Calculated properties

GGA-PBEsol run on FrCsAg2Te2 (space group P-3m1) finished: elastic constant C13 = 11.15 GPa, elastic constant C33 = 32.88 GPa, elastic constant C44 = 11.77 GPa, Poisson's ratio (Hill average) = 0.268, longitudinal speed of sound in a polycrystal = 2.730 km/s, transverse speed of sound in a polycrystal = 1.537 km/s
r2SCAN+rVV10 run on MoF3 (molybdenum trifluoride) (space group C2/m) finished: density = 5.539 g/cm³, mean distance to the nearest neighbour = 2.035 Å, lattice constant a = 4.565 Å, lattice constant b = 7.903 Å, lattice constant c = 5.311 Å, β of the conventional cell = 106.8 °; vs observed: MoF3 (VF3 type, rhombohedral, R-3c): density = 4.64 g/cm³ (powder, directly observed density, not X-ray)
HISS run on ordered Cu2HgSi0.5Ge0.5S4 (space group Pm) finished: calculated band gap = 2.06 eV
r2SCAN+SOC run on TaZr2 (space group P6/mmm) finished: density of states within about 0.2 eV of the Fermi level = 1.202 states/eV per atom
r²SCAN run on C40 tantalum digermanide (remark: without LO-TO splitting) finished: highest zone-center phonon frequency = 251 cm-1
GGA-PBEsol run on In4GaAs5 (space group I-4), on the lattice of In4GaP5 finished: calculated band gap = 0.33 eV; vs observed: In0.8Ga0.2As (alloy, zinc blende, F-43m): band gap = 0.55 eV (film, 77 K, photoluminescence)
Stillinger-Weber (force field) run on ordered Cd0.8Zn0.2S0.2Te0.8 (space group R3m), biaxially strained by -1% in the (11-20) plane finished: energy relative to the unstrained cell = 1.699 meV/atom, mean in-plane stress, positive in tension = -0.890 GPa
PET-OMAD-S (machine-learned potential) run on MgWRh2 (space group P4/mmm), biaxially strained by +1.5% in the (100) plane finished: lowest optical phonon at the zone centre (negative if imaginary) = 130.4 cm⁻¹
r²SCAN run on LuSc2InGaN5 (space group Imm2) finished: volume = 11.7 Å³/atom
PET-MAD-S 1.6 (machine-learned potential) run on ordered Cd0.4Zn0.6S0.8Se0.2 (space group I-4m2) (remark: without LO-TO splitting) finished: highest zone-center phonon frequency = 314 cm-1
DD-RSH-CAM run on Bi2O2Se (bismuth oxyselenide) (space group I4/mmm) finished: calculated smallest direct gap = 2.112 eV
HSE run on Cd2HgMnS4 (space group R3m) (remark: not the ground state; doubtful) finished: calculated band gap = 1.27 eV
optB88-vdW run on AuPS2 (space group Pm) finished: volume = 22.6 Å³/atom
HSE run on ordered CaCuP0.5As0.5 (space group P-6m2), -0.8% axial strain in the [1-100] direction finished: volume = 19.3 Å³/atom
r²SCAN run on SrAs2Se3S (space group P1) finished: formation energy = -0.75 eV/atom
GGA-PBEsol run on NbMoN (space group P4/nmm) (remark: without LO-TO splitting) finished: highest zone-center phonon frequency = 591 cm-1
HSEsol run on CaAgZnSi2 (space group I-4m2), biaxially strained by +1.5% in the (001) plane finished: volume = 18.5 Å³/atom
SOGGA run on AlB2-type yttrium disilicide finished: volume = 18.4 Å³/atom; vs observed: volume = 17.53 Å³/atom (diffraction)
WC run on MgC2 (magnesium acetylide) (space group C2/m) finished: volume = 12.0 Å³/atom
r²SCAN run on CsRbKBi (space group F-43m) finished: mean electron effective mass = 0.12 m_e
GGA-PBEsol run on RbSbF6 (rubidium hexafluoroantimonate) (space group R-3) finished: density = 2.811 g/cm³, mean distance to the nearest neighbour = 2.018 Å, lattice constant a = 6.332 Å, lattice constant c = 16.40 Å, mean distance from the Rb site to its 6 nearest neighbours = 2.801 Å
SevenNet-l3i5 (machine-learned potential) run on Tl4GeBi2S (space group I-42m) (remark: without LO-TO splitting) finished: highest zone-center phonon frequency = 176 cm-1
GGA-PBEsol run on CsRbK2ZnAs2 (space group R3m) finished: mean electron effective mass = 0.25 m_e
PET-OMat-S (machine-learned potential) run on CsScSTe (space group R3m) (remark: without LO-TO splitting) finished: highest zone-center phonon frequency = 267 cm-1